{"formula": "Li-Ca-Bi compound LiCaBi", "sg": "Pnma", "xc": "DFT-PBEsol", "lattice parameter a [Å]": 7.695, "b lattice parameter [Å]": 4.687, "c lattice constant [Å]": 8.399, "ρ [g/cm3]": 5.613, "average nearest-neighbor distance [Å]": 2.956, "minimum interatomic distance [Å]": 2.820, "measured": "a = 7.729, b = 4.713, c = 8.422 Å (on the paper's own axes)"}
{"formula": "ThAu2Si2 (thorium gold silicide)", "sg": "I4/mmm", "xc": "DFT (r2SCAN)", "lattice parameter a [Å]": 4.356, "c lattice constant [Å]": 10.09, "ρ [g/cm3]": 11.83, "average nearest-neighbor distance [Å]": 2.611, "minimum interatomic distance [Å]": 2.312, "measured": "a = 4.295, c = 10.347 Å (ThCr2Si2 type, annealed at 500 C, X-ray powder diffraction)"}